HSE06@PBE run on ordered Mg0.25Cd0.5Zn0.25Te (Cm), -1% axial strain in the [001] direction finished: computed minimum vertical band gap = 1.696 eV
RPBE run on magnesium silicon nitride (P3m1) finished: computed minimum vertical band gap = 1.378 eV [experiment: MgSiN2 (Pna21): smallest direct gap 6.35 eV (film, optical transmittance)]
HSE06 hybrid DFT run on copper monoiodide, ultrathin sheet finished: computed minimum vertical band gap = 3.383 eV
mBJ run on MgTe3 (P-42_1m), -2% (001) biaxial strain finished: computed minimum vertical band gap = 1.180 eV
HSE06@PBE run on ZnMg2O3 (P-3m1), +1% axial strain in the [0001] direction finished: computed minimum vertical band gap = 4.721 eV
HSE06@PBE run on Hf2SnZrSi4O16 (Immm), (001)-plane biaxial strain: -3.6%, cell clamped out of plane finished: computed minimum vertical band gap = 4.361 eV
GW (G₀W₀@PBE) run on wurtzite aluminium nitride, -2.25% axial strain along [11-20] at fixed cross-section finished: computed minimum vertical band gap = 5.782 eV [experiment: unstrained AlN (2H, P63mc): band gap 6.2 eV (direct)]
DFT (PBE) run on FeSi-type RuSi (P213) finished: computed minimum vertical band gap = 0.324 eV [experiment: band gap 0.31 eV (activated resistivity)]
DFT (PBE) run on BaSrTi2O6 (P4/mmm), +1.5% biaxial strain in the (100) plane finished: computed minimum vertical band gap = 2.033 eV [experiment: BaSrTi2O6 (alloy, Pm-3m): smallest direct gap 3.96 eV (film, optical transmittance)]
HSE06 hybrid DFT run on CoCO3 (R-3c) finished: computed minimum vertical band gap = 4.842 eV, largest atomic spin magnetic moment = 2.748 Bohr magnetons
DFT-LDA run on Y2PbSnO6 (R-3) finished: computed minimum vertical band gap = 3.168 eV
HSE06@PBE run on ZrOS (P-4m2) finished: computed minimum vertical band gap = 3.022 eV
DFT-LDA run on Bi5SbS9, sheet finished: computed minimum vertical band gap = 0.987 eV
HSE06@PBE run on brucite (MgH2O2), sheared by +2.25% between the [0001] and [1-100] axes finished: computed minimum vertical band gap = 6.344 eV
DFT (PBE) run on ordered Ge1.5Si1.5N4 (P-6), -2% (0001) biaxial strain finished: computed minimum vertical band gap = 3.294 eV
PBE+D3(BJ) run on SnZrHfS6 (P3m1) finished: computed minimum vertical band gap = 1.537 eV
HSE03 run on BaPbTi2O6 (Amm2) finished: computed minimum vertical band gap = 3.474 eV
r2SCAN meta-GGA run on ordered Ga0.5Al0.5N (Cm) finished: computed minimum vertical band gap = 3.645 eV
DFT-LDA run on In2AlP2Sb (Imm2) finished: computed minimum vertical band gap = 0.224 eV
DFT (PBE) run on ordered PbZr0.5Ti0.5O3 (Pmm2) finished: computed minimum vertical band gap = 2.416 eV
rSCAN run on Y8O8STe3 (P4/mmm), under 2 GPa pressure finished: computed minimum vertical band gap = 2.133 eV
HSE06@PBE run on ordered In0.5Ga0.5N (P-4m2) finished: computed minimum vertical band gap = 1.350 eV [experiment: In0.5Ga0.5N (alloy, wurtzite, P63mc): band gap 1.75 eV (film, 295 K, optical absorption)]
DFT-LDA run on ordered Na0.5Li0.5YSe2 (Cm), fixed NaLiY2S4 cell finished: computed minimum vertical band gap = 1.079 eV
HSE06 hybrid DFT run on ordered AlAs0.5Sb0.5 (P-4m2), -3% axial strain in the [100] direction finished: computed minimum vertical band gap = 1.203 eV
HSEsol run on potassium hexachlorotitanate(IV) (P2_1/c) finished: computed minimum vertical band gap = 3.500 eV
HSE06@PBE run on InAlO3 (R3c), -4.5% axial strain along [11-20] at fixed cross-section finished: computed minimum vertical band gap = 4.481 eV
DFT-LDA run on InScYN3 (P3m1), sheared by +1.2% between the [11-20] and [0001] axes finished: computed minimum vertical band gap = 1.963 eV
HSE06@PBE run on Al6Se5S (Cm) finished: computed minimum vertical band gap = 2.241 eV
RPBE run on cubic germanium(II) selenide finished: computed minimum vertical band gap = 0.198 eV [experiment: GeSe (orthorhombic layered, Pnma): smallest direct gap 1.21 eV (300 K, photoreflectance)]
DFT-LDA run on stannic sulfide, ultrathin sheet finished: computed minimum vertical band gap = 1.758 eV
HSE06 hybrid DFT run on SrTiO3 (R3m) finished: computed minimum vertical band gap = 3.796 eV [experiment: SrTiO3 (cubic perovskite, Pm-3m): smallest direct gap 3.75 eV]
HSE06@PBE run on Sn3HfS8 (P2/m), +0.5% (001) biaxial strain finished: computed minimum vertical band gap = 1.563 eV